formula	functional	K0 [GPa]	observed
low cristobalite (silicon dioxide)	PBEsol	24	bulk modulus = 11.5 GPa (single crystal, X-ray diffraction under pressure)